DFT results

Sn3SiGe5C9 (P31m), +1% biaxial strain in the (0001) plane by GLLB-SC => CBM effective mass 0.34 m_e
TbV4Al8 (I4/mmm, no. 139) by PBE => average volume per atom 17 A^3/atom
Ba2ScTaO6 (Amm2, no. 38) by PBEsol (remark: doubtful) => hole eff. mass (directional harmonic avg.) 1.594 m_e
Mg5ZnO6 (Cmmm, no. 65), -0.5% isotropic strain within the (001) plane by PBEsol => static relative permittivity 12
antifluorite Na2S by PBEsol => lattice parameter a 6.501 Å, ρ 1.887 g cm⁻³, average distance from each atom to its closest neighbor 2.815 Å, d_min(Na–any atom) 2.815 Å [observed: a = 6.539 Å (antifluorite), density = 1.856 g/cm³ (293 K)]
Pt3VO4F3 (R3, no. 146) by PBE+U => largest atomic spin magnetic moment 0.000 μ_B
GaBAs2 (R3m, no. 160), in the unit cell of GaBP2 by PBE => lowest zone-center optical phonon frequency (negative if imaginary) 63.58 cm-1
GeAsSe, sheet, +2% biaxial strain in its plane by PBEsol => ionization potential 5.7 eV
In3AlGa2P6 (P31m, no. 157) by PBE => hole eff. mass (directional harmonic avg.) 0.222 m_e
WMoS2Se2 (P-6m2, no. 187) by PBE+D3(BJ) => elastic stiffness coefficient c13 12.08 GPa, elastic stiffness coefficient c33 68.04 GPa, elastic stiffness coefficient c44 22.74 GPa
In2VPO8 (Amm2, no. 38), +3.6% isotropic strain within the (001) plane by r2SCAN => theoretical E_gap 3.3 eV
Nb2TaGeO8 (Pmm2, no. 25), under 2 GPa pressure by PBEsol => lattice parameter a 3.475 Å, unit-cell parameter b 3.496 Å, c-axis lattice parameter 10.22 Å, ρ 7.585 g cm⁻³, average distance from each atom to its closest neighbor 2.048 Å, distance from niobium to the closest atom in its first coordination shell 1.964 Å
WSSe (P-6m2, no. 187), +3% isotropic strain within the (0001) plane by PBE+D3(BJ) => strain along the (0001) plane normal -1.022 %
Cr2WMoN4 (P3m1, no. 156), +0.8% isotropic strain within the (0001) plane by LDA => DOS near EF (about ±0.4 eV) 0.554 states/eV per atom, E_strained − E_unstrained 2.822 meV atom⁻¹, average in-plane stress (tensile positive) 6.202 GPa
Ta2S5 (I4/mmm, no. 139) by PBEsol => average volume per atom 33 A^3/atom
ZnSiO3 (R32, no. 155), +2% isotropic strain within the (0001) plane by rigid-ion Morse (force field) => E_strained − E_unstrained 10.14 meV atom⁻¹, average in-plane stress (tensile positive) 8.723 GPa
Fe2PtNiB2 (Fmm2, no. 42) by revPBE => net magnetization 0.8 μB per atom
Ti4C3N (Pm-3m) by LDA => DOS near EF (about ±0.2 eV) 0.218 states/eV per atom, Voigt–Reuss–Hill shear modulus 215.5 GPa, Young's modulus E in the Hill approximation 518.7 GPa, elastic stiffness coefficient c11 617.3 GPa, elastic stiffness coefficient c12 128.9 GPa, elastic stiffness coefficient c44 198.2 GPa
trippkeite CuAs2O4 by LDA (remark: doubtful: the run may have ended in a false, metastable or unconverged electronic or spin state) => net magnetization 0.0 μB per atom [observed: saturation moment per atom = 0.15 μB (tetragonal trippkeite (schafarzikite type), 1.85 K, SQUID magnetization)]
GeSi2 (P3m1, no. 156), +2% strain along the [0001] axis, no transverse cell relaxation by PBEsol => hole eff. mass (directional harmonic avg.) 0.163 m_e, E_strained − E_unstrained 4.482 meV atom⁻¹, applied uniaxial stress (σ > 0 for tension) 3.474 GPa
AlB2-type TiB2, shear strain of +1.12% between the [0001] and [1-100] directions by PBE => lowest zone-center optical phonon frequency (negative if imaginary) 500.9 cm-1
PbZnSSe (Pmm2, no. 25) by LDA (remark: doubtful: it includes the strain energy of another functional's geometry) => ΔEf -0.4 eV atom⁻¹
CdHg2S3 (Cm, no. 8) by PBEsol0 => theoretical E_gap 1.5 eV
Ni2CuIn3 (Cmmm, no. 65) by PBEsol => ΔEf -0.2 eV atom⁻¹